DFT results

Bi2 Ge1 Se2 Te2 [I-4m2]
functional: MS2
computed bandgap: 0.0 eV

hexagonal cadmium(II) sulfide, biaxially strained by -1.2% in the (11-20) plane
functional: HSE06@PBE
computed lowest direct bandgap: 2.119 eV
measured: unstrained CdS (hexagonal, P63mc): band gap = 2.42 eV

VW2MoSi8 [Cmmm]
functional: GGA-PBE
remark: doubtful: it includes the strain energy of another functional's geometry
formation energy: -0.4 eV atom⁻¹

Al1 As1 Ga4 P1 Sb3 [P1], 80% unlike-species pairs, P1 ordering
functional: AM05
remark: doubtful: it includes the strain energy of another functional's geometry
formation energy: -0.2 eV atom⁻¹

Mg1 S4 Te2 Zn5 [P3m1]
functional: HSE06@PBE
computed lowest direct bandgap: 1.002 eV

Te [Pm-3m]
functional: vdW-DF-cx
average volume per atom: 33 Å3/atom
measured: Te (P3121): volume = 33.94 Å³/atom (diffraction)

h-BN [P63/mmc], +1% uniaxial strain along [0001]
functional: optB88-vdW
strain energy: 0.147 meV per atom
applied uniaxial stress (σ > 0 for tension): 0.558 GPa

Al2 In1 N1 P2 [I-4m2]
functional: r²SCAN
remark: doubtful: it includes the strain energy of another functional's geometry
formation energy: -0.6 eV atom⁻¹

Ag1 Au1 Pb3 [C2]
functional: r²SCAN
Pb-site bond distance averaged over the first neighbor shell: 3.076 angstrom

Br1 Cs1 I5 Rb1 Si1 [Imm2], biaxially strained by +0.8% in the (001) plane
functional: GLLB-SC
remark: doubtful
harmonic mean of the directional hole effective masses: 0.968 m_e

Hf2 Si4 Ta1 Ti1 [Pmmm], pressure: 12 GPa
functional: r²SCAN
D(E) averaged from about 0.2 eV below to about 0.2 eV above EF: 0.443 states/eV per atom

zinc tin trioxide (ZnSnO3) [R3c]
functional: r²SCAN
average volume per atom: 11 Å3/atom

H2 Nb1 Sc1 [Pmmm], ε_[100] = +1.6%, uniaxial
functional: GGA-PBEsol
lowest zone-center optical phonon frequency (negative if imaginary): 144.2 cm-1

B1 Ga1 N1 P1 [R3m]
functional: HSE06@PBE
computed bandgap: 1.7 eV

Pb3WO5BrCl [Cmcm], -1% biaxial strain in the (010) plane
functional: PBEsol0
computed bandgap: 4.0 eV

gamma-germanium monotelluride [Pnma]
functional: r²SCAN
computed lowest direct bandgap: 0.383 eV

Cr1 Nb1 S4 [Cmmm], AFM, alternating (001) planes
functional: GGA-PBEsol
D(E) averaged from about 0.4 eV below to about 0.4 eV above EF: 0.490 states/eV per atom
largest on-site spin moment: 2.007 μ_B
ΔE vs. ferromagnetic start: -29.31 meV per Cr atom

Ge1 O6 Ti2 [C2]
functional: rigid-ion Morse (force field)
remark: doubtful
K0: 95 GPa

Co1 Cu1 [P2/m]
functional: DFT-LDA
remark: doubtful: it includes the strain energy of another functional's geometry
formation energy: 0.2 eV atom⁻¹

Mn1 O8 Zn6 [Fm-3m]
functional: DFT-LDA
average volume per atom: 10 Å3/atom

In2CrF4 [I4/mmm]
functional: GGA-PBEsol
D(E) averaged from about 0.2 eV below to about 0.2 eV above EF: 0.343 states/eV per atom
spin polarisation near the Fermi level: 41.01 %
largest on-site spin moment: 3.345 μ_B

Bi8 S1 Se3 [P3m1]
functional: rVV10
average volume per atom: 32 Å3/atom

2H-lead diiodide
functional: GW (G₀W₀@PBE)
computed bandgap: 3.0 eV
measured: band gap = 2.3 eV

Ge1 O8 Si1 Sn4 [P3m1]
functional: MACE-MPA-0 (machine-learned potential)
average volume per atom: 17 Å3/atom